First-principles data

compound	space group	system	functional	remark	result	measured
rutile vanadium dioxide	P4_2/mnm	(1 0 0) surface, 11.4 Å thick film	GGA-PBEsol	doubtful	density of states within about 0.2 eV of the Fermi level 0.684 states/eV per atom	-
monoclinic Pt3S2Se4	C2/m	(0 1 0) surface, 7.4 Å thick film	GGA-PBEsol	-	density of states within about 0.2 eV of the Fermi level 0.417 states/eV per atom	-
cubic NiN2O6	Pa-3	P on the N site (PN), 1/8 substitution	GGA-PBE	-	net spin moment of the cell 8.003 μB; largest spin moment on one atom 1.593 μB	-
rhombohedral In2GaAlP4	R3m	neutral P vacancy defect (VP) (next to 1 Ga and 3 In), 32-atom cell, μ_i = μ_i(pure element)	GGA-PBE	-	formation energy 2.21 eV	-
trigonal Mg3O2Se	P-3m1	(11-20) surface, 8.3 Å thick film	GGA-PBE	-	surface energy 0.54 J/m2	-
rhombohedral La2IrAgSb2	R3m	(11-20) surface, 9.5 Å thick film	GGA-PBE	-	electron affinity 3.26 eV	-
rhombohedral AgLiCl2	R-3m	(10-10) surface, 6.5 Å thick film	HSE06@PBE	-	calculated band gap 2.73 eV	-
thortveitite-type cadmium pyroarsenate	C2/m	-	MACE-MPA-0 (machine-learned potential)	-	volume 14.5 Å³/atom	volume 13.55 Å³/atom (293 K, diffraction)
nitratine (sodium nitrate)	-	F on the O site (FO), x_F = 16.7%	r2SCAN meta-GGA	-	lattice constant a 5.144 Å; lattice constant c 16.54 Å; mean distance from the doped site to its nearest neighbour 2.122 Å; change in volume per atom 4.978 %	-
monoclinic TiSn2S6	C2/m	2D form, 1L	r2SCAN+D3(BJ)	-	hole mass (harmonic mean over directions) 0.340 m_e	-
tetragonal WMoSi4	P4/mmm	-	r2SCAN meta-GGA	-	density of states within about 0.4 eV of the Fermi level 0.097 states/eV per atom	-
brookite titanium dioxide	Pbca	-	GGA-PBE	-	lattice constant a 5.177 Å; lattice constant b 9.264 Å; lattice constant c 5.506 Å; density 4.017 g/cm³; mean distance to the nearest neighbour 1.888 Å; shortest distance between two atoms 1.866 Å	a = 5.145, b = 9.184, c = 5.447 Å (diffraction, on the paper's own axes), density 4.17 g/cm³ (brookite, given as relative density)
orthorhombic TiNiSi2	Pmmn	(0 0 1) surface, 4.8 Å thick film	GGA-PBEsol	-	surface energy 1.25 J/m2	-
tetragonal TiNbCN	P4/mmm	-	GGA-PBEsol	-	volume 10.2 Å³/atom	-
rhombohedral InAl3O6	R3	-	GGA-PBEsol	-	bulk modulus 215 GPa	-
hexagonal Mn3Sn	P6_3/mmc	(0001) surface, 8.5 Å thick film	GGA-PBEsol	-	surface energy 1.90 J/m2	-
MoSi2-type Hf2Cu	-	(0 0 1) surface, 5.6 Å thick film	r2SCAN meta-GGA	-	work function 3.80 eV	-
monoclinic NiRhAs2Se6	C2	-	r2SCAN+rVV10	doubtful: it includes the strain energy of another functional's geometry	formation energy -0.21 eV/atom	-
tetragonal In4P3As	I-42m	-	r2SCAN meta-GGA	-	lattice constant a 5.958 Å; lattice constant c 11.89 Å	-
PbFCl-type zirconium oxysulfide	-	-	GGA-PBE	-	calculated widest gap near the Fermi level 0.795 eV; calculated gap between filled and empty levels 0.795 eV	-
orthorhombic Fe2CoNi	Imm2	-	PET-OMat-S (machine-learned potential)	-	bulk modulus 146 GPa	-
rhombohedral CdZrN2	R-3m	S on the N site (SN), 1/14 substitution	MACE-MPA-0+D3(BJ) (machine-learned potential)	-	substitution energy -0.51 eV	-
monoclinic LiAsSe2	C2/m	neutral Li vacancy defect (VLi), 32-atom cell, μ_i = μ_i(pure element)	GGA-PBE	doubtful: it includes the strain energy of another functional's geometry	formation energy 2.76 eV	-
tetragonal TiTaRu2	P4/mmm	(1 1 0) surface, 6.6 Å thick film	GGA-PBE	-	surface energy 2.30 J/m2	-